Calculated properties

According to DFT-HSE06, PbHf₂SiO₈ in Cmm2 has a mass density of 8.721 g/cm³, a ⟨dNN⟩ of 1.918 angstrom, a unit-cell parameter a of 6.617 angstrom, a unit cell dimension b of 6.652 angstrom, a unit-cell parameter c of 6.232 angstrom and an average distance from the Pb site to its 6 nearest neighbors of 2.148 angstrom.
At the r²SCAN+rVV10 level, ordered Al₁.₇₅In₀.₂₅O₃ in Pm shows an electron band mass of 0.41 m0.
According to SevenNet-l3i5+D3(BJ) (machine-learned potential), mercury(II) metavanadate (HgV₂O₆) in Amm2 has a volume of 18.2 Å³/atom. Measurements on HgV2O6 (Pbca) find a volume of 11.69 Å³/atom (293 K, diffraction).
According to PBEsol+DMFT, FeCu₂I₄ in I4̄2m has a computed Eg of 2.13 eV.